Calculated properties

crystal, space group, system, theory, result, expt.
zirconium orthogermanate (ZrGeO4), I-4m2, -, evGW0@r2SCAN, calculated minimum direct energy gap 5.998 eV, -
elemental phosphorus (P), R-3m, uniaxial [0001] strain of +2.4%, r2SCAN+D3(BJ), calculated minimum direct energy gap 3.067 eV, "unstrained P (black phosphorus (orthorhombic), Cmce): band gap = 0.33 eV (4.4 K, scanning tunneling spectroscopy)"
PdAuAg2, P-3m1, -, LAK, E_f 0.11 eV/atom, -
Cu3Na3S6Sb2Se2, P1, -, B3LYP, calculated band-gap energy 1.66 eV, -